{"formula": "Zr5Te4", "sg": "#87", "case": "vanadium-for-Zr substitution (12-fold site), substitution level 1/15", "xc": "r²SCAN", "DOS near E_F (about ±0.4 eV) [states/eV per atom]": 0.588}
{"formula": "Nb2Mo2CN3", "sg": "P3m1", "case": "V substituting for Nb (site 2 of 2), 12.5% V", "xc": "r²SCAN", "DOS near E_F (about ±0.4 eV) [states/eV per atom]": 0.420}
{"formula": "Sr2MgS3", "sg": "#164", "xc": "GGA-PBEsol", "lowest zone-centre optic mode frequency (negative when imaginary) [cm^-1]": 90.99}
{"formula": "Cs2NaLi3As2", "sg": "#6", "case": "Sr-for-Na substitution (SrNa), substitution level 1/4", "xc": "HSE", "remark": "doubtful: the moment doesn't fit the electron count, so bands are partly filled on this k-mesh", "theoretical largest energy gap near the Fermi level [eV]": 0.571, "theoretical energy separation between the highest filled and lowest empty states [eV]": 0.000, "cell spin magnetic moment [μB]": 0.750, "largest local spin magnetic moment μ_spin [μB]": 0.052}
{"formula": "MgCd3Se4", "sg": "P-43m", "xc": "GGA-PBEsol", "K_0 [GPa]": 51}
{"formula": "LaInAl", "sg": "#157", "case": "neutral In-on-Al antisite defect (InAl) (next to 6 In and 3 La), supercell size: 27 atoms, reference: pure elements", "xc": "PET-OMat-S (machine-learned potential)", "formation energy E_f [eV]": 0.13}
{"formula": "ThSi2-type YSi2", "sg": "I41/amd", "case": "La substituting for Y, 1 in 10", "xc": "HSE", "DOS near E_F (about ±0.4 eV) [states/eV per atom]": 0.376}
{"formula": "YRu2GeP", "sg": "#107", "case": "neutral Ru-site vacancy (VRu), supercell size: 25 atoms, reference: pure elements", "xc": "PET-OMat-S (machine-learned potential)", "formation energy E_f [eV]": 1.55}
{"formula": "MgLu2TiO6", "sg": "#14", "case": "Sc-for-Ti substitution (ScTi), substitution level 1/4", "xc": "HSE", "remark": "doubtful: the cell isn't fully relaxed", "energy of substitution [eV]": 3.02}
{"formula": "HfTaS2Se2", "sg": "#8", "xc": "optB88-vdW", "DOS near E_F (about ±0.4 eV) [states/eV per atom]": 0.342}
{"formula": "WO2Cl2", "sg": "Cc", "expt.": "band gap = 2.8 eV (UV-vis diffuse reflectance)", "xc": "MGGAC", "theoretical band gap [eV]": 2.62}
{"formula": "Co4AsSb3", "sg": "#25", "case": "neutral As self-interstitial (As_i), periodic cell with 32 atoms", "xc": "GGA-PBEsol", "maximum change in position of a host atom [Å]": 2.071}